Computed values

crystal & space group & system & experiment & functional & remark & result \\
\hline
MoO₆W & - & atomically thin sheet, +1.6% in-plane biaxial strain & - & MS2 & doubtful & electron affinity χ 6.72 eV \\
CdSeSiTe₂ & #160 & -2.4% biaxial strain parallel to (0001) & - & rVV10 & - & average volume per atom 26.4 Å3/atom \\
N₂VZr & #166 & constrained to the ZrTiN₂ lattice & - & DFT-LDA & - & average DOS within approximately ±0.2 eV of the Fermi level 0.513 states/eV per atom; mean Fermi velocity ⟨vF⟩ 4.495 10⁵ m/s \\
VMoCo2Si2 & P-4m2 & at 1.5 GPa & - & DFT (PBE) & - & average volume per atom 13.6 Å3/atom \\
BCoFe & #46 & - & - & DFT (PBE) & - & average DOS within approximately ±0.2 eV of the Fermi level 0.671 states/eV per atom; spin polarization around the Fermi energy -22.09 %; maximum local spin moment 2.120 μB \\
cubic NbO₃Sr & - & -1.5% uniaxial strain parallel to [110] & - & DFT (PBE) & - & minimum optical phonon frequency ω_min at the Γ point (imaginary modes negative) 77.56 cm⁻¹ \\
As₂In₅P₃ & #8 & -1% uniaxial strain parallel to [001] & - & r2SCAN meta-GGA & - & maximum distance from As to its first-shell neighbors 2.631 angstrom; average transverse strain 0.231 % \\
AlCaGaTe₄ & #23 & - & - & HSE06@PBE & doubtful & theoretical minimum direct energy gap 1.411 eV \\
NbW2ReS8 & Pmm2 & +1.6% uniaxial strain along [001] & - & GFN1-xTB (tight binding) & doubtful: it relaxed to a cell whose proportions differ from the given one's by over 8% & electron band mass 1.94 m_e \\
SnTiS4 & P3m1 & on the lattice of SnGeS4 & - & r2SCAN+D3(BJ) & doubtful & direction-averaged hole mass mh (harmonic mean) 0.280 m_e \\
Ni₂Pd & #194 & - & - & DFT (PBEsol) & - & average DOS within approximately ±0.2 eV of the Fermi level 2.001 states/eV per atom; spin polarization around the Fermi energy -71.82 %; maximum local spin moment 0.686 μB \\
NbO₈Ti₃ & #10 & (010) biaxial strain, ε∥ = +1%, ε⊥ = 0 & - & DFT (PBEsol) & - & energy relative to the unstrained structure 2.841 meV per atom; average in-plane stress (tensile positive) 4.630 GPa \\
O₄SiSn & #65 & - & - & RPBE & - & minimum optical phonon frequency ω_min at the Γ point (imaginary modes negative) 116.8 cm⁻¹ \\
La₂NiO₆Sn & #14 & alternating spin-up and spin-down (001) planes & - & PBEsol+U & doubtful: it includes the strain energy of another functional's geometry & relative energy E_rel (FM-initialized state taken as zero) -6.99 meV per Ni atom \\
GePd₄Si₃ & #6 & +2% strain along [100], no Poisson relaxation & - & DFT (PBE) & - & average DOS within approximately ±0.2 eV of the Fermi level 0.268 states/eV per atom; energy relative to the unstrained structure 3.529 meV per atom; uniaxial stress (tension positive) 3.708 GPa \\
HfN₃TiZr & #156 & - & - & PET-MAD-S 1.6 (machine-learned potential) & - & minimum optical phonon frequency ω_min at the Γ point (imaginary modes negative) 115.5 cm⁻¹ \\
As₂Ga₂Mg & #166 & - & - & WC & - & minimum optical phonon frequency ω_min at the Γ point (imaginary modes negative) 70.80 cm⁻¹ \\
As₂MoV & #156 & - & - & DFT-LDA & - & average volume per atom 15.0 Å3/atom \\
MoNb₂S₈W & - & atomically thin sheet, -0.5% in-plane biaxial strain & - & PET-OMat-S (machine-learned potential) & - & energy relative to the unstrained structure 0.716 meV per atom; average in-plane stress σ2D (+ tensile, − compressive) -0.748 N/m \\
CHf₂N₂Zr & #12 & Immm ordering & - & DFT (PBEsol) & - & average DOS within approximately ±0.4 eV of the Fermi level 0.266 states/eV per atom \\
CdTe₂Zn & #115 & - & - & DFT (PBE) & - & a-axis lattice constant 4.511 angstrom; unit cell dimension c 6.444 angstrom; density 5.483 g/cm^3; mean NN distance 2.736 angstrom \\
rutile germanium dioxide & #136 & - & volume = 9.22 Å³/atom (diffraction) & DFT (PBE) & - & average volume per atom 9.7 Å3/atom \\
WS₂ (tungsten disulfide) & #194 & -1.2% biaxial strain parallel to (0001) & - & PET-MAD-S 1.6+D3(BJ) (machine-learned potential) & - & minimum optical phonon frequency ω_min at the Γ point (imaginary modes negative) 23.12 cm⁻¹ \\
Se₂Te₂TiW & #187 & - & - & vdW-DF-C09 & - & theoretical bandgap energy 0.00 eV \\